DFT results

WCo5Pt6 (Cmmm); HSE06; calculated band gap 0.00 eV
Ga<sub>5</sub>PAs<sub>4</sub> (Imm2); r2SCAN; calculated band gap 1.18 eV; vs expt.: Ga5PAs4 (alloy, F-43m): band gap = 1.62 eV (300 K)
Nb<sub>4</sub>VC<sub>5</sub>, (110)-oriented slab, thickness ≈ 9 Å, indexed as {321} in the underlying cubic cell, Mo substituted for the outermost Nb; r2SCAN; calculated band gap 0.00 eV
Fe2P2O7 (C2/m), (010) surface, 8.0 Å film; HSE06 (remark: doubtful: the cells may differ in a second way, such as a distortion that only some of them made, so their differences needn't come from the stated change); calculated band gap 3.65 eV
CdS(100) (P4<sub>2</sub>/mnm), 10.6 Å thick film; HSE06; calculated band gap 2.49 eV; vs expt.: bulk CdS (phase not stated): band gap = 2.4 eV (bulk macrocrystals)
Sr<sub>2</sub>PdGe<sub>2</sub>(010) (C2/m), 8.8 Å thick film; PBEsol; calculated band gap 0.00 eV
Ca<sub>3</sub>MgIn<sub>4</sub> (P4/mmm); HSEsol; calculated band gap 0.00 eV
NaCP (Pmmn); PBEsol; calculated band gap 1.96 eV
ScPtAgIn (F-43m); LDA; calculated band gap 0.00 eV
Y<sub>5</sub>Pd<sub>4</sub>Ga(110) (P4/mmm), 9.8 Å thick film; HSE06; calculated band gap 0.00 eV
ScCoTiSi<sub>2</sub> (C2/m); HSE06; calculated band gap 0.00 eV
Zr2Al3, (110) film, about 9 Å thick ({210} on the underlying cubic axes), with Zn for the outermost Al; HSE06; calculated band gap 0.00 eV
MgZr<sub>2</sub>(10-11) (C2/m), 10.9 Å thick film; HSE06; calculated band gap 0.00 eV
YScPt<sub>2</sub>(110) (Fm-3m), 9.5 Å thick film; r2SCAN; calculated band gap 0.00 eV
LaCu<sub>2</sub>GaSn (P4/nmm); HSE06; calculated band gap 0.00 eV
Na6CdGe2 (C2/m), (010) surface, 10.4 Å film; HSE12s; calculated band gap 0.00 eV
Hf4IrRh3As4 (P-43m); LAK; calculated band gap 0.44 eV
In<sub>4</sub>GeSb<sub>2</sub>S (Fmm2); AM05; calculated band gap 0.00 eV
BaSrCdPBi(100) (Cmc2<sub>1</sub>), 4.6 Å thick film; HSE06; calculated band gap 0.73 eV
VGe2 (P6222), (11-20) surface, 4.0 Å film; HSE06; calculated band gap 0.00 eV
Mg<sub>3</sub>VRh<sub>4</sub>(10-10) (R-3m), 5.0 Å thick film; HSE06; calculated band gap 0.00 eV
Ta<sub>3</sub>Al<sub>2</sub>(100) (P4/mbm), 13.8 Å thick film; HSE06; calculated band gap 0.00 eV
Fr<sub>2</sub>Na<sub>3</sub>Br<sub>5</sub>(010) (C2/m), 9.3 Å thick film; HSE12; calculated band gap 5.13 eV
Sc<sub>2</sub>Te (C2/m); PBEsol; calculated band gap 0.00 eV
Rb<sub>2</sub>PBr<sub>5</sub>, (100)-oriented slab, thickness t ≈ 12 Å (ordered-cell indices), I substitution at the outermost Br sites; HSE06; calculated band gap 2.82 eV
Y<sub>4</sub>Zn<sub>3</sub>Al (R-3m); r2SCAN+D3(BJ); calculated band gap 0.00 eV
Co2PdNi2 (I4/mmm); HISS; calculated band gap 0.00 eV
Cr4AlTe8 (F-43m); HISS; calculated band gap 0.00 eV
Ca<sub>2</sub>Mg<sub>3</sub>Y(110) (P4/mmm), 10.8 Å thick film; HSE06; calculated band gap 0.00 eV
Sc4AsTe4 (C2/m), (010) surface, 4.0 Å film; HSE06; calculated band gap 0.00 eV
CaY2Au3 (P4/mmm), (110) surface, 10.1 Å film; HSE06; calculated band gap 0.00 eV
SrSiV<sub>2</sub>O<sub>8</sub> (P-3); evGW@r2SCAN; calculated band gap 6.50 eV